DFT-PBEsol run on MgZn2O3 (C2/m), +1.6% uniaxial strain along [100] finished: lattice constant a = 15.87 angstrom, b-axis lattice constant = 3.009 angstrom, c-axis lattice parameter = 5.180 angstrom, density ρ = 5.803 g cm⁻³, average nearest-neighbor distance = 2.107 angstrom, shortest Mg–X distance (X in the first shell) = 2.098 angstrom
DFT-PBEsol run on tetragonal WO₃ (P4/ncc) finished: lattice constant a = 5.249 angstrom, c-axis lattice parameter = 7.870 angstrom, density ρ = 7.101 g cm⁻³, average nearest-neighbor distance = 1.826 angstrom; vs experimental value: a = 5.288, c = 7.863 Å (diffraction); WO3 (monoclinic, P21/c): density 7.2 g/cm³